Relaxed structures from a DFT study of Li on Ge's site in GeO2 (P3121)

They can include metastable forms and reference structures, such as a clean host or a free molecule. Learned potentials proposed many of the starting structures, and made any amorphous part.

A periodic cell (Ge23LiO48, charge -2, atomic moments summing to 0.8 μB), relaxed in r2SCAN with forces of up to 0.15 eV/Å left:
72
Lattice="-4.9875 -8.6387 0 -9.9751 0 0 0 0 -11.3487" pbc="T T T"
Ge -11.083 -2.006 -11.283
Ge -3.691 -6.238 -11.247
Ge -6.141 -1.731 -11.228
O -4.305 -4.557 -11.005
O -1.749 -0.422 -10.864
O -9.217 -4.678 -10.828
O -6.711 -0.163 -10.706
O -8.744 -7.311 -9.97
O -11.382 -3.154 -9.979
O -6.283 -2.902 -9.914
O -4.097 -7.073 -9.831
Ge -5.25 -4.276 -9.546
Ge -2.726 -0.003 -9.465
Ge -10.241 -4.38 -9.399
Li -8.191 -0.003 -9.434
O -9.102 -1.543 -9.09
O -11.265 -5.755 -9.019
O -6.385 -5.501 -8.952
O -3.759 -1.33 -8.956
O -11.679 -8.49 -8.219
O -6.716 -8.236 -8.078
O -4.22 -3.975 -8.122
O -9.284 -4.088 -7.952
Ge -11.107 -6.921 -7.702
Ge -6.066 -6.656 -7.659
Ge -8.683 -2.406 -7.693
Ge -3.613 -2.42 -7.578
O -9.419 -7.036 -7.131
O -4.442 -6.962 -7.072
O -7.006 -2.682 -7.122
O -1.957 -2.669 -7.041
O -11.876 -6.181 -6.251
O -6.922 -6.053 -6.215
O -4.481 -1.758 -6.19
O -9.39 -1.785 -6.147
Ge -8.603 -6.297 -5.761
Ge -6.18 -1.973 -5.76
Ge -13.542 -6.285 -5.711
Ge -11.055 -1.979 -5.667
O -9.209 -4.745 -5.181
O -4.158 -4.7 -5.198
O -6.735 -0.393 -5.198
O -1.747 -0.423 -5.176
O -13.756 -7.323 -4.29
O -8.778 -7.337 -4.33
O -11.241 -3.032 -4.254
O -6.302 -3.024 -4.334
Ge -10.193 -4.363 -3.774
Ge -5.218 -4.313 -3.83
Ge -7.733 -0.016 -3.789
Ge -2.761 -0.015 -3.79
O -11.269 -5.663 -3.28
O -6.253 -5.652 -3.343
O -8.765 -1.352 -3.299
O -3.792 -1.335 -3.264
O -11.733 -8.271 -2.373
O -6.741 -8.246 -2.398
O -9.157 -3.973 -2.389
O -4.263 -3.917 -2.407
Ge -6.069 -6.689 -1.918
Ge -8.574 -2.388 -1.872
Ge -11.164 -6.688 -1.833
Ge -3.649 -2.371 -1.825
O -9.469 -6.914 -1.393
O -4.404 -6.885 -1.433
O -1.972 -2.627 -1.363
O -6.913 -2.485 -1.321
O -11.996 -5.956 -0.485
O -6.945 -5.988 -0.548
O -9.463 -1.701 -0.528
O -4.46 -1.607 -0.467
Ge -8.602 -6.235 -0.011

A periodic cell (Ge23LiO48, charge -3), relaxed in r2SCAN with forces of up to 0.18 eV/Å left:
72
Lattice="-4.9875 -8.6387 0 -9.9751 0 0 0 0 -11.3487" pbc="T T T"
O -11.624 -8.552 -11.193
Ge -3.803 -6.126 -11.136
Ge -10.926 -2.162 -11.131
O -4.344 -4.428 -10.913
O -9.339 -4.854 -10.773
O -1.568 -0.538 -10.832
O -6.336 -2.601 -10.063
O -8.519 -7.33 -9.952
O -11.383 -3.333 -9.88
O -4.239 -7.122 -9.817
Li -8.136 -0.021 -9.624
Ge -5.364 -3.973 -9.546
Ge -2.496 -0.007 -9.445
Ge -10.342 -4.667 -9.32
O -9.198 -1.515 -9.118
O -6.396 -5.317 -8.998
O -3.534 -1.322 -8.94
O -11.294 -6.059 -8.814
O -6.548 -8.118 -8.061
O -4.357 -3.787 -8.097
O -9.327 -4.175 -7.965
Ge -5.925 -6.498 -7.759
Ge -8.768 -2.475 -7.77
O -6.547 -0.114 -7.62
Ge -3.579 -2.328 -7.497
Ge -11.089 -7.085 -7.351
O -7.067 -2.686 -7.244
O -4.313 -6.739 -7.1
O -9.342 -7.034 -7.024
O -1.996 -2.783 -6.897
O -6.817 -5.956 -6.278
O -9.396 -1.94 -6.162
O -4.497 -1.524 -6.239
Ge -6.287 -1.526 -6.149
O -11.848 -6.125 -6.027
Ge -8.455 -6.258 -5.724
Ge -3.588 -6.163 -5.601
Ge -11.002 -2.187 -5.529
O -4.116 -4.536 -5.196
O -9.268 -4.844 -5.061
O -1.564 -0.557 -5.108
O -6.887 -0.198 -5.134
O -6.289 -2.71 -4.612
O -8.561 -7.333 -4.317
O -13.955 -7.254 -4.245
O -11.249 -3.253 -4.139
Ge -5.282 -3.967 -3.964
Ge -12.93 -8.625 -3.766
Ge -7.539 -8.637 -3.765
Ge -10.256 -4.639 -3.594
O -6.277 -5.361 -3.427
O -8.963 -1.367 -3.304
O -3.562 -1.304 -3.208
O -11.272 -5.891 -2.936
O -4.308 -3.781 -2.481
O -6.546 -8.061 -2.433
O -11.942 -8.395 -2.344
O -9.105 -4.083 -2.349
Ge -6.028 -6.419 -2.034
Ge -8.572 -2.457 -1.947
Ge -3.498 -2.376 -1.798
O -6.862 -2.494 -1.512
Ge -11.293 -7.038 -1.415
O -4.412 -6.631 -1.409
O -9.515 -7.126 -1.276
O -1.866 -2.713 -1.243
O -7.003 -5.844 -0.661
O -9.322 -1.899 -0.455
O -4.384 -1.574 -0.511
O -12.064 -5.929 -0.277
Ge -6.128 -1.551 -0.161
Ge -8.574 -6.313 -0.036

A periodic cell (Ge23LiO48, charge +1), relaxed in r2SCAN with forces of up to 0.33 eV/Å left:
72
Lattice="-4.9875 -8.6387 0 -9.9751 0 0 0 0 -11.3487" pbc="T T T"
O -4.515 -4.364 -11.213
O -9.151 -4.679 -10.878
O -1.671 -0.362 -10.932
O -8.809 -7.396 -9.991
O -11.194 -2.942 -10.012
O -6.161 -3.161 -9.851
O -4.179 -6.338 -9.814
Ge -10.165 -4.272 -9.499
Ge -2.735 -0.071 -9.541
Ge -5.141 -4.676 -9.409
O -3.738 -1.438 -9.081
O -11.189 -5.631 -9.036
O -7.043 -0.508 -9.031
O -8.334 -1.079 -8.945
Li -13.905 -7.829 -8.683
O -6.544 -5.538 -8.742
O -6.684 -8.322 -8.153
O -4.058 -4.108 -8.124
O -9.162 -3.831 -8.121
O -12.068 -8.193 -7.858
Ge -3.554 -2.489 -7.666
Ge -11.084 -6.677 -7.639
Ge -8.436 -2.342 -7.564
Ge -6.313 -6.733 -7.471
O -1.867 -2.644 -7.16
O -4.594 -6.975 -7.072
O -9.428 -6.937 -7.111
O -6.82 -2.656 -7.011
O -4.327 -1.737 -6.259
O -9.387 -1.564 -6.297
O -11.969 -6.08 -6.24
O -7.024 -6.101 -6.004
Ge -1.08 -1.87 -5.787
Ge -13.628 -6.339 -5.707
Ge -8.735 -6.24 -5.628
Ge -5.962 -1.928 -5.643
O -1.726 -0.287 -5.324
O -4.262 -4.766 -5.226
O -9.366 -4.656 -5.234
O -6.575 -0.359 -5.134
O -13.768 -7.425 -4.326
O -8.888 -7.329 -4.253
O -6.192 -2.983 -4.251
O -11.241 -2.841 -4.314
Ge -7.724 -8.608 -3.91
Ge -5.204 -4.358 -3.796
Ge -10.3 -4.231 -3.789
Ge -7.66 -0.035 -3.774
O -3.732 -1.351 -3.464
O -11.355 -5.563 -3.308
O -6.29 -5.631 -3.262
O -8.589 -1.449 -3.295
O -6.749 -8.301 -2.463
O -4.112 -3.953 -2.459
O -9.252 -3.986 -2.395
O -11.766 -8.202 -2.322
Ge -3.479 -2.347 -2.048
Ge -6.133 -6.752 -1.914
Ge -11.132 -6.617 -1.905
Ge -8.468 -2.496 -1.879
O -1.83 -2.609 -1.493
O -9.469 -6.893 -1.409
O -4.449 -6.948 -1.413
O -6.836 -2.981 -1.42
O -4.448 -1.708 -0.686
O -6.919 -6.098 -0.472
O -11.976 -5.936 -0.486
O -9.281 -1.728 -0.507
Ge -3.716 -5.992 -0.133
Ge -5.643 -2.885 -0.145
Ge -10.983 -1.915 -0.09
Ge -8.608 -6.281 -0.001

A periodic cell (Ge23LiO48, charge -2, atomic moments summing to 0.9 μB), relaxed in r2SCAN with forces of up to 0.20 eV/Å left:
72
Lattice="-4.9875 -8.6387 0 -9.9751 0 0 0 0 -11.3487" pbc="T T T"
Ge -8.546 -6.237 -11.299
Ge -1.174 -1.991 -11.323
O -4.182 -4.238 -11.204
Ge -6.278 -2.014 -11.129
O -9.181 -4.675 -10.817
O -1.782 -0.414 -10.83
O -7.128 -0.578 -10.591
O -8.753 -7.314 -9.92
O -4.148 -6.383 -9.893
O -6.214 -3.239 -9.883
O -11.287 -3.08 -9.947
Ge -5.054 -4.617 -9.597
Ge -10.183 -4.343 -9.375
Ge -2.757 -0.025 -9.414
Li -13.09 -8.162 -9.201
O -8.776 -1.306 -9.231
O -3.808 -1.357 -8.965
O -11.145 -5.72 -8.908
O -6.406 -5.556 -8.822
O -4.096 -4.086 -8.167
O -6.698 -8.303 -8.039
O -9.197 -3.856 -8.011
O -11.81 -8.325 -7.851
Ge -8.518 -2.22 -7.772
Ge -6.086 -6.712 -7.55
Ge -3.607 -2.5 -7.628
Ge -11.063 -6.847 -7.514
O -4.4 -6.98 -7.101
O -6.918 -2.588 -7.115
O -1.915 -2.631 -7.14
O -9.339 -6.952 -7.038
O -9.389 -1.577 -6.319
O -4.389 -1.822 -6.187
O -11.847 -5.947 -6.145
O -6.835 -6.153 -6.045
Ge -11.022 -1.927 -5.778
Ge -13.514 -6.288 -5.721
Ge -6.093 -1.896 -5.742
Ge -8.529 -6.329 -5.617
O -4.247 -4.747 -5.218
O -1.762 -0.436 -5.157
O -9.099 -4.736 -5.129
O -6.557 -0.337 -5.071
O -11.189 -3.004 -4.375
O -6.314 -3.001 -4.359
O -13.724 -7.354 -4.312
O -8.759 -7.38 -4.21
Ge -5.286 -4.328 -3.859
Ge -10.208 -4.347 -3.827
Ge -7.68 -0.008 -3.754
Ge -2.741 -0.094 -3.726
O -11.239 -5.688 -3.318
O -6.348 -5.629 -3.302
O -8.693 -1.378 -3.318
O -3.82 -1.357 -3.185
O -4.291 -3.951 -2.453
O -6.657 -8.288 -2.381
O -9.293 -3.966 -2.367
O -11.732 -8.255 -2.304
Ge -11.037 -6.696 -1.877
Ge -6.075 -6.694 -1.917
Ge -8.61 -2.416 -1.879
Ge -3.812 -2.41 -1.731
O -4.372 -6.815 -1.48
O -9.37 -6.924 -1.366
O -7.002 -2.726 -1.275
O -2.114 -2.647 -1.318
O -9.562 -1.659 -0.619
O -11.858 -5.979 -0.492
O -6.871 -6.046 -0.471
O -4.697 -1.526 -0.49
Ge -3.61 -5.902 -0.15

A periodic cell (Ge23LiO48, charge -2, atomic moments summing to 0.8 μB), relaxed in r2SCAN with forces of up to 0.25 eV/Å left:
72
Lattice="-4.9875 -8.6387 0 -9.9751 0 0 0 0 -11.3487" pbc="T T T"
O -11.541 -8.556 -11.213
Ge -3.735 -6.161 -11.213
Ge -11.016 -2.139 -11.24
O -4.318 -4.511 -10.888
O -9.341 -4.839 -10.817
O -1.579 -0.507 -10.84
O -6.308 -2.634 -10.069
O -8.562 -7.314 -9.951
O -11.353 -3.248 -9.898
O -13.982 -7.211 -9.839
Ge -7.531 -8.638 -9.46
Ge -5.353 -4.016 -9.539
Li -7.728 -0.004 -9.457
Ge -10.345 -4.619 -9.377
O -9.003 -1.42 -9.062
O -6.362 -5.385 -9.015
O -3.566 -1.328 -8.968
O -11.309 -5.992 -8.842
O -6.565 -8.127 -8.084
O -4.348 -3.802 -8.098
O -9.302 -4.124 -8.035
Ge -6.021 -6.499 -7.678
Ge -8.721 -2.475 -7.699
O -6.555 -0.077 -7.699
Ge -3.579 -2.33 -7.521
Ge -11.094 -7.057 -7.396
O -7.028 -2.707 -7.214
O -4.368 -6.734 -7.127
O -9.354 -6.996 -7.049
O -1.985 -2.765 -6.93
O -4.48 -1.513 -6.254
O -6.879 -5.923 -6.229
O -9.414 -1.905 -6.157
O -11.869 -6.132 -6.065
Ge -6.251 -1.578 -6.088
Ge -8.526 -6.247 -5.696
Ge -3.601 -6.189 -5.632
Ge -11.036 -2.166 -5.537
O -4.145 -4.568 -5.217
O -6.915 -0.216 -5.183
O -9.307 -4.806 -5.074
O -1.595 -0.532 -5.133
O -6.277 -2.731 -4.582
O -13.956 -7.275 -4.271
O -8.618 -7.333 -4.307
O -11.284 -3.226 -4.146
Ge -5.3 -4.034 -3.97
Ge -12.926 -8.638 -3.783
Ge -2.595 -0.002 -3.787
Ge -10.282 -4.606 -3.596
O -6.294 -5.419 -3.423
O -8.967 -1.362 -3.293
O -3.618 -1.322 -3.274
O -11.261 -5.907 -2.984
O -4.33 -3.835 -2.488
O -11.91 -8.419 -2.377
O -6.592 -8.106 -2.434
O -9.127 -4.068 -2.352
Ge -6.05 -6.475 -2.029
Ge -8.588 -2.447 -1.931
Ge -3.54 -2.396 -1.875
Ge -11.24 -7.058 -1.477
O -6.881 -2.507 -1.493
O -4.432 -6.744 -1.401
O -9.468 -7.126 -1.317
O -1.897 -2.727 -1.336
O -6.975 -5.875 -0.636
O -4.364 -1.628 -0.531
O -12.019 -5.93 -0.351
O -9.361 -1.908 -0.437
Ge -6.103 -1.575 -0.169
Ge -8.57 -6.309 -0.047

A periodic cell (Ge53LiO108, charge -3), relaxed in r2SCAN with forces of up to 0.13 eV/Å left:
162
Lattice="7.4813 -4.3193 -11.3487 0 8.6387 -11.3487 7.4813 4.3193 11.3487" pbc="T T T"
O 8.078 2.579 -17.524
Ge 6.416 2.395 -17.045
O 5.745 3.949 -16.549
O 3.726 5.668 -15.659
O 6.156 1.341 -15.638
O 8.71 5.679 -15.564
Ge 7.184 0.003 -15.142
Ge 4.76 4.342 -15.141
Ge 9.726 4.333 -15.059
O 6.207 7.262 -14.675
O 8.654 3.026 -14.577
O 11.214 7.296 -14.614
O 8.195 0.384 -13.752
O 5.781 4.68 -13.745
O 10.741 4.692 -13.654
Ge 8.827 1.925 -13.207
Ge 11.434 6.247 -13.204
Ge 6.364 6.262 -13.216
O 8.058 6.025 -12.758
O 3.147 6.101 -12.757
O 5.516 1.709 -12.737
O 8.006 2.643 -11.817
O 10.575 6.938 -11.821
O 5.594 6.981 -11.828
Ge 8.893 6.707 -11.365
Ge 6.331 2.404 -11.324
Ge 3.849 7.016 -11.348
Ge 8.818 -1.973 -11.204
O 8.16 -0.284 -10.973
O 3.267 8.561 -11.004
O 5.699 3.984 -10.896
O 13.222 8.247 -10.875
O 8.308 8.289 -10.859
O 10.725 3.853 -10.796
O 8.703 5.648 -9.962
O 13.558 5.56 -9.996
O 3.698 5.812 -10.01
O 11.094 1.191 -9.9
O 6.143 1.35 -9.928
O 8.458 -2.795 -9.77
Ge 7.208 -0.018 -9.527
Ge 4.666 4.454 -9.534
Li 2.081 8.633 -9.45
Ge 7.271 8.644 -9.47
Ge 12.256 8.643 -9.461
Ge 9.709 4.307 -9.435
O 0.927 7.135 -9.154
O 3.633 3.102 -9.029
O 6.252 7.301 -9.004
O 6.087 -1.244 -8.931
O 8.627 3.019 -8.927
O 11.176 7.343 -8.949
O 8.186 0.361 -8.086
O 5.703 4.715 -8.116
O 8.291 9.007 -8.069
O 10.704 4.709 -8.033
O 13.221 9.035 -8.045
O 3.298 8.669 -7.827
Ge 1.31 6.295 -7.736
Ge 6.461 -2.371 -7.622
Ge 8.807 1.912 -7.562
Ge 3.847 2.034 -7.643
Ge 6.323 6.27 -7.58
Ge 11.35 6.277 -7.557
O 10.484 1.692 -7.071
O 5.507 1.769 -7.124
O 2.951 5.923 -7.114
O 7.991 6 -7.059
O 13.01 6.018 -7.064
O 8.071 -2.652 -7.012
O 10.613 -1.762 -6.169
O 5.612 -1.697 -6.196
O 7.997 2.602 -6.151
O 12.991 2.61 -6.187
O 3.008 2.653 -6.215
O 5.487 6.945 -6.191
O 10.496 6.958 -6.165
Ge 3.756 6.796 -5.827
Ge 8.952 -1.956 -5.659
Ge 3.944 -1.916 -5.715
Ge 1.336 2.399 -5.733
Ge 6.311 2.387 -5.682
Ge 11.329 2.361 -5.675
Ge 8.821 6.719 -5.681
O 3.269 -0.355 -5.253
O 8.32 -0.372 -5.17
O 0.699 3.939 -5.193
O 5.692 3.944 -5.181
O 10.704 3.934 -5.183
O 8.174 8.275 -5.189
O 3.278 8.319 -5.087
O 1.167 1.305 -4.356
O 3.637 5.713 -4.379
O 6.145 1.256 -4.34
O 11.16 1.301 -4.275
O 8.662 5.662 -4.272
O 6.228 10.047 -4.236
Ge 2.25 0.014 -3.853
Ge 7.227 -0.037 -3.827
Ge 12.239 -0.007 -3.779
Ge 9.698 4.326 -3.788
Ge 4.617 4.372 -3.834
Ge 7.24 8.698 -3.744
O 3.627 3.031 -3.279
O 8.658 2.996 -3.299
O 13.634 2.99 -3.285
O 11.17 7.348 -3.298
O 8.726 11.622 -3.346
O 6.149 7.42 -3.224
O 3.271 0.41 -2.485
O 5.673 4.737 -2.451
O 8.173 0.379 -2.388
O 13.225 0.384 -2.373
O 10.714 4.713 -2.399
O 8.344 9.023 -2.409
Ge 8.82 1.935 -1.894
Ge 13.901 1.938 -1.877
Ge 6.311 6.272 -1.897
Ge 11.337 6.285 -1.901
Ge 8.965 10.609 -1.909
Ge 3.772 1.969 -1.842
O 0.601 1.745 -1.406
O 10.493 1.689 -1.408
O 5.485 1.757 -1.433
O 3.017 5.989 -1.373
O 7.995 6.033 -1.427
O 5.62 10.346 -1.374
O 8.075 11.297 -0.558
O 13.012 2.632 -0.511
O 2.968 2.746 -0.495
O 7.986 2.65 -0.516
O 10.483 6.954 -0.509
O 5.505 6.857 -0.443
Ge 6.312 2.38 -0.013
Ge 11.351 2.369 -0.018
Ge 8.806 6.73 -0.02
Ge 3.843 6.588 0.071
Ge 6.468 11.015 0.057
O 5.689 3.926 0.542
O 10.7 3.938 0.452
O 8.169 8.276 0.498
O 6.234 1.329 1.396
O 11.181 1.309 1.377
O 8.632 5.632 1.353
Ge 9.705 4.335 1.856
Ge 7.193 8.646 1.942
Ge 4.65 4.163 1.964
O 3.704 2.785 2.436
O 8.692 2.997 2.378
O 6.125 7.283 2.352
O 10.72 4.772 3.225
O 5.684 4.647 3.321
O 8.157 8.919 3.379
Ge 6.316 6.227 3.747
Ge 3.85 1.61 3.802
Ge 8.886 1.945 3.786
O 10.567 1.717 4.247
O 7.995 5.992 4.232
O 5.596 1.669 4.264
O 8.06 2.637 5.181
Ge 6.368 2.398 5.646
O 5.772 3.977 6.167

A periodic cell (Ge53LiO108, charge -1), relaxed in r2SCAN:
162
Lattice="7.4813 -4.3193 -11.3487 0 8.6387 -11.3487 7.4813 4.3193 11.3487" pbc="T T T"
Li 8.914 5.131 -20.207
O 8.119 2.924 -17.901
Ge 6.537 2.51 -17.204
O 5.84 4 -16.548
O 6.385 1.427 -15.811
O 8.638 5.589 -15.723
Ge 7.285 0.028 -15.258
Ge 4.765 4.255 -15.163
Ge 9.71 4.312 -15.179
O 8.74 2.906 -14.779
O 11.119 7.343 -14.645
O 6.005 7.364 -14.492
O 8.32 0.351 -13.87
O 5.593 4.707 -13.668
O 10.545 4.735 -13.682
Ge 8.873 1.924 -13.3
Ge 11.236 6.284 -13.241
Ge 6.11 6.288 -13.09
O 5.583 1.597 -12.716
O 2.888 5.94 -12.633
O 7.795 6.055 -12.642
O 8.022 2.766 -12.011
O 10.398 6.997 -11.865
O 5.222 6.968 -11.697
Ge 8.777 -1.607 -11.506
Ge 13.752 6.752 -11.405
Ge 6.474 2.262 -11.318
Ge 8.752 6.71 -11.32
O 8.197 0.053 -11.233
Ge 3.593 6.534 -11.13
O 10.747 3.938 -10.851
O 13.109 8.312 -10.917
O 5.779 3.833 -10.848
O 8.134 8.277 -10.821
O 2.707 7.863 -10.225
O 11.16 1.293 -9.953
O 13.704 5.73 -9.972
O 8.213 -2.043 -9.889
O 6.359 1.258 -9.892
O 3.593 5.335 -9.855
O 8.674 5.641 -9.92
Ge 7.389 -0.243 -9.597
Ge 9.737 4.318 -9.452
O 1.541 7.33 -9.49
Ge 12.155 8.695 -9.48
Ge 4.796 4.124 -9.425
Ge 7.139 8.623 -9.407
O 8.689 2.991 -8.984
O 11.129 7.361 -8.969
O 3.791 2.767 -8.949
O 6.155 7.242 -8.936
O 5.971 -1.088 -8.846
O 8.392 0.247 -8.187
O 0.886 4.947 -8.173
O 10.775 4.713 -8.075
O 13.231 9.076 -8.135
O 5.787 4.59 -8.035
O 8.178 8.997 -8.032
Ge 1.665 6.509 -7.827
O 2.915 9.017 -7.825
Ge 8.879 1.834 -7.656
Ge 6.263 -2.27 -7.59
Ge 6.405 6.167 -7.557
Ge 11.377 6.29 -7.582
Ge 3.938 1.745 -7.526
O 13.074 6.109 -7.163
O 7.951 -2.564 -7.147
O 10.57 1.721 -7.148
O 8.095 5.969 -7.093
O 3.198 6.082 -7.108
O 5.592 1.507 -7.004
O 10.496 -1.581 -6.157
O 3.118 2.506 -6.154
O 8.079 2.49 -6.211
O 13.041 2.63 -6.187
O 10.556 6.955 -6.166
O 5.488 -1.765 -6.087
O 5.664 6.866 -6.113
Ge 8.831 -1.934 -5.739
Ge 1.428 2.329 -5.71
Ge 6.424 2.289 -5.66
Ge 11.356 2.396 -5.727
Ge 3.969 6.729 -5.655
Ge 8.884 6.681 -5.68
Ge 3.81 -1.997 -5.64
O 0.809 3.914 -5.289
O 8.075 -0.446 -5.168
O 5.79 3.873 -5.209
O 10.722 3.956 -5.205
O 8.223 8.238 -5.189
O 3.245 -0.408 -5.136
O 3.439 8.292 -5.066
O 1.171 1.294 -4.297
O 11.148 1.35 -4.316
O 3.712 5.572 -4.342
O 8.695 5.636 -4.269
O 11.116 9.848 -4.282
O 6.168 9.953 -4.276
O 6.194 1.335 -4.191
Ge 2.203 -0.028 -3.764
Ge 12.175 0.014 -3.815
Ge 4.756 4.256 -3.827
Ge 9.73 4.295 -3.781
Ge 7.168 8.584 -3.817
Ge 7.149 -0.067 -3.719
O 13.635 3.102 -3.366
O 8.685 11.543 -3.362
O 3.691 2.944 -3.316
O 8.663 2.976 -3.304
O 11.28 7.179 -3.347
O 6.133 7.255 -3.307
O 8.237 0.317 -2.377
O 13.205 0.439 -2.441
O 5.742 4.632 -2.405
O 10.733 4.64 -2.37
O 8.143 8.949 -2.388
O 3.154 0.347 -2.321
Ge 13.826 2.021 -1.975
Ge 3.838 1.916 -1.888
Ge 8.831 1.906 -1.906
Ge 6.35 6.206 -1.897
Ge 11.412 6.197 -1.88
Ge 8.755 10.527 -1.923
O 0.543 1.808 -1.487
O 5.495 1.634 -1.369
O 10.51 1.7 -1.416
O 3.062 6.019 -1.431
O 8.029 5.994 -1.408
O 5.413 10.313 -1.393
O 7.892 11.362 -0.643
O 3.026 2.601 -0.479
O 7.995 2.586 -0.506
O 13.003 2.672 -0.545
O 5.542 6.899 -0.49
O 10.534 6.945 -0.539
Ge 6.328 2.355 0.015
Ge 11.336 2.429 -0.035
Ge 3.863 6.675 0.001
Ge 8.866 6.71 -0.024
O 8.251 8.293 0.447
O 5.71 3.926 0.495
O 10.676 3.986 0.459
O 6.109 1.308 1.424
O 11.126 1.396 1.384
O 8.68 5.674 1.399
Ge 4.705 4.268 1.921
Ge 9.68 4.306 1.884
Ge 7.305 8.749 1.872
O 8.627 2.968 2.345
O 3.709 2.935 2.428
O 6.264 7.44 2.417
O 5.783 4.731 3.243
O 10.651 4.557 3.341
Ge 6.397 6.293 3.75
Ge 3.771 1.814 3.83
Ge 8.814 1.936 3.77
O 8.07 6.009 4.227
O 5.494 1.66 4.279
O 10.482 1.67 4.278
O 7.997 2.632 5.168
Ge 6.32 2.364 5.653
O 5.718 3.939 6.157

A periodic cell (Ge53LiO108, charge +3), relaxed in r2SCAN with forces of up to 0.22 eV/Å left:
162
Lattice="7.4813 -4.3193 -11.3487 0 8.6387 -11.3487 7.4813 4.3193 11.3487" pbc="T T T"
O 7.973 2.476 -17.491
Ge 6.273 2.418 -16.979
O 5.737 4.002 -16.506
O 8.626 5.633 -15.611
O 3.705 5.734 -15.625
O 6.252 1.366 -15.53
Ge 9.711 4.335 -15.155
Ge 7.239 0.006 -15.129
Ge 4.699 4.383 -15.109
O 8.729 2.909 -14.698
O 11.186 7.232 -14.636
O 6.141 7.359 -14.634
O 8.342 0.294 -13.655
O 10.707 4.633 -13.729
O 5.724 4.722 -13.717
Ge 8.911 2.053 -13.189
Ge 11.389 6.188 -13.224
Ge 6.358 6.295 -13.243
O 5.541 1.691 -12.772
O 3.01 5.97 -12.833
O 8.028 6.032 -12.76
Ge 8.805 -1.033 -12.255
O 7.986 2.688 -11.864
O 10.569 6.907 -11.842
O 5.492 6.955 -11.839
Ge 6.311 2.411 -11.359
Ge 3.818 6.607 -11.423
Ge 8.895 6.687 -11.372
O 8.36 -0.139 -10.853
O 5.718 3.99 -10.887
O 10.701 3.966 -10.88
O 8.317 8.282 -10.885
O 13.244 8.269 -10.865
O 3.296 8.258 -10.838
O 6.149 1.329 -9.969
O 3.637 5.649 -9.959
O 8.661 5.664 -9.951
O 11.185 1.375 -9.888
O 13.813 5.734 -9.818
O 2.15 8.088 -9.795
Ge 7.244 0.043 -9.479
Ge 4.694 4.32 -9.489
Ge 9.694 4.321 -9.462
Li 4.694 8.645 -9.465
Ge 7.381 8.643 -9.457
Ge 12.236 8.642 -9.458
O 6.329 -1.406 -9.092
O 2.147 9.17 -9.094
O 3.711 2.942 -9.031
O 8.666 2.977 -8.985
O 11.208 7.295 -8.982
O 6.186 7.416 -8.949
O 8.227 0.374 -8.06
O 5.689 4.723 -8.09
O 10.708 4.673 -8.063
O 3.311 9.018 -8.07
O 13.249 9.012 -8.055
O 8.319 9.002 -8.029
Ge 6.389 -2.363 -7.598
Ge 3.916 1.919 -7.612
Ge 8.883 1.938 -7.57
Ge 11.328 6.241 -7.573
Ge 6.358 6.264 -7.589
O 8.056 -2.587 -7.072
O 5.568 1.707 -7.064
O 10.548 1.68 -7.064
O 8.021 6.02 -7.104
O 12.971 5.949 -6.986
O 3.007 5.731 -6.786
Ge 1.318 5.352 -6.656
O 3.023 2.703 -6.28
O 5.566 -1.606 -6.227
O 8.075 2.637 -6.166
O 5.49 7.015 -6.244
O 10.512 6.958 -6.184
O 10.494 -1.644 -6.082
O 13.022 2.636 -6.141
Ge 3.909 -1.862 -5.689
Ge 1.428 2.271 -5.733
Ge 6.403 2.43 -5.676
Ge 11.341 2.384 -5.651
Ge 8.845 6.703 -5.691
Ge 8.802 -1.899 -5.635
Ge 3.911 6.686 -5.576
O 0.86 4.023 -5.262
O 3.226 -0.307 -5.189
O 8.198 -0.327 -5.156
O 5.801 4.033 -5.234
O 10.725 3.953 -5.165
O 3.199 8.254 -5.224
O 8.183 8.264 -5.223
O 8.652 5.65 -4.288
O 6.145 9.934 -4.278
O 11.181 1.322 -4.243
O 1.251 1.419 -4.22
O 6.181 1.409 -4.247
O 3.787 5.702 -4.116
Ge 12.18 -0.057 -3.808
Ge 2.232 -0.007 -3.762
Ge 7.192 0.055 -3.758
Ge 4.844 4.327 -3.784
Ge 9.69 4.325 -3.781
Ge 7.186 8.592 -3.807
O 3.803 2.94 -3.456
O 13.737 2.96 -3.384
O 8.652 2.997 -3.276
O 6.174 7.241 -3.313
O 11.18 7.323 -3.323
O 8.627 11.653 -3.307
O 13.224 0.317 -2.413
O 10.715 4.699 -2.39
O 8.2 8.974 -2.413
O 3.203 0.394 -2.346
O 8.197 0.381 -2.346
O 5.791 4.625 -2.327
Ge 3.92 1.96 -1.994
Ge 8.85 1.944 -1.876
Ge 13.757 1.901 -1.937
Ge 6.396 6.222 -1.883
Ge 11.341 6.267 -1.912
Ge 8.801 10.547 -1.935
O 10.519 1.694 -1.384
O 0.496 1.847 -1.43
O 8.068 6.012 -1.393
O 5.495 1.627 -1.316
O 3.028 5.949 -1.294
O 5.562 10.243 -1.333
O 3.015 2.918 -0.79
O 12.981 2.689 -0.578
O 8.025 2.625 -0.461
O 5.562 6.944 -0.498
O 10.546 6.978 -0.502
O 8.053 11.233 -0.496
Ge 6.362 2.384 0.023
Ge 11.335 2.407 0.007
Ge 8.883 6.711 0.008
Ge 6.389 11.006 0.033
Ge 3.91 6.726 0.051
O 5.692 3.924 0.523
O 10.722 3.977 0.5
O 8.22 8.271 0.498
O 6.188 1.233 1.384
O 11.212 1.353 1.415
O 8.68 5.674 1.425
Ge 4.691 4.321 1.921
Ge 9.704 4.325 1.899
Ge 7.238 8.599 1.919
O 3.638 2.988 2.39
O 8.671 2.98 2.38
O 6.14 7.314 2.403
O 5.708 4.654 3.321
O 10.711 4.677 3.317
O 8.35 8.768 3.298
Ge 8.899 1.959 3.804
Ge 6.307 6.231 3.793
Ge 3.822 2.035 3.859
O 5.497 1.692 4.272
O 10.571 1.736 4.278
O 7.979 5.944 4.299
O 8.031 2.62 5.188
Ge 6.364 2.354 5.675
O 5.723 3.926 6.147
